Calculated properties

Ta7NbAu4 (I4mm) / PBEsol / volume: 17.3 Å³/atom
magnesium hexafluorozirconate (P4/mmm) / r2SCAN+SOC / volume: 16.7 Å³/atom
Pd2Si3Zr3 (Cmcm) / PET-OMat-S (machine-learned potential) / volume: 17.0 Å³/atom
AgAu3In3Pd2 (P-62m), at 10 gigapascals / r²SCAN / volume: 17.0 Å³/atom
Nb2Ti (Cmcm), biaxially strained by -2% in the (100) plane / SevenNet-l3i5 (machine-learned potential) / volume: 17.6 Å³/atom
Ag2CdSiSeTe3 (Cm), Cm order with 50% unlike pairs / r²SCAN / volume: 30.0 Å³/atom
GeSn4S2Te3 (I4/mmm) / PET-MAD-S 1.6 (machine-learned potential) / volume: 28.4 Å³/atom
Cu4W (I4/m) / r2SCAN+rVV10 / volume: 12.3 Å³/atom
Cd2Hg2ZnSe5 (I-4m2), +2% uniaxial strain along [001] / HSE06 / volume: 28.1 Å³/atom
β-mercury sulfide (F-43m) / LDA / volume: 24.7 Å³/atom; vs experimental value: volume 25.05 Å³/atom (diffraction)
RhV (P4/mmm) / PBEsol / volume: 13.2 Å³/atom; vs experimental value: volume 13.58 Å³/atom (diffraction)
BaCuPS4 (I-4), biaxially strained by +3% in the (001) plane / PBEsol / volume: 25.3 Å³/atom
Al5AsP2Sb2 (R3m), R3m configuration, 21% heteroatomic pairs / PET-MAD-S 1.6 (machine-learned potential) / volume: 24.4 Å³/atom
potassium hexabromoplatinate(IV) (P4/mnc) / PBEsol / volume: 29.6 Å³/atom; vs experimental value: K2PtBr6 (Fm-3m): volume 30.80 Å³/atom (diffraction)
cubic GaMn3 (Fm-3m), at 6 gigapascals / HSE06 (remark: doubtful) / volume: 15.0 Å³/atom
Sr2SiGeH12 (R-3m), +1.2% biaxial strain in the (0001) plane / PBEsol / volume: 9.9 Å³/atom
CsF6MnV (P-31m) / r²SCAN / volume: 18.5 Å³/atom
MgO4TiZn (Cm) / r²SCAN / volume: 11.7 Å³/atom
Hf4N (Cmce) / PBEsol / volume: 18.0 Å³/atom
Ag3AsO4 (R3c) / MACE-MPA-0 (machine-learned potential) / volume: 15.5 Å³/atom; vs experimental value: Ag3AsO4 (P-43n): volume 14.31 Å³/atom (diffraction)
Co2Ni9Pt (P4/mmm), at 4 gigapascals / MACE-MPA-0 (machine-learned potential) / volume: 11.2 Å³/atom
GeSi2 (P3m1) / GFN1-xTB (tight binding) / volume: 22.7 Å³/atom
HfMg3Ni6Ti2 (Cmmm) / PBEsol / volume: 14.2 Å³/atom
Pd (Fm-3m) / GFN1-xTB (tight binding) / volume: 15.8 Å³/atom; vs experimental value: volume 14.75 Å³/atom (diffraction)
ClCs3O4S (P-43m) / HSE06 / volume: 28.6 Å³/atom
Al2Hf6Pt (P-62m), -0.8% strain applied along the [1-100] axis / PBEsol / volume: 19.6 Å³/atom
CdO (R3m) / vdW-DF / volume: 17.3 Å³/atom; vs experimental value: CdO (Fm-3m): volume 12.94 Å³/atom (diffraction)
P4ScZr (P6/mmm) / BEEF-vdW / volume: 16.5 Å³/atom
Cl4H2Pb2 (P2_1/c) / rVV10 / volume: 26.2 Å³/atom
Al4CuMn3 (Pmmm) / PBEsol / volume: 12.4 Å³/atom
NiPd2Sn (P4/mmm) / SevenNet-l3i5 (machine-learned potential) / volume: 15.5 Å³/atom
Ga2STe (P4/mmm), at 4 gigapascals / LDA / volume: 19.8 Å³/atom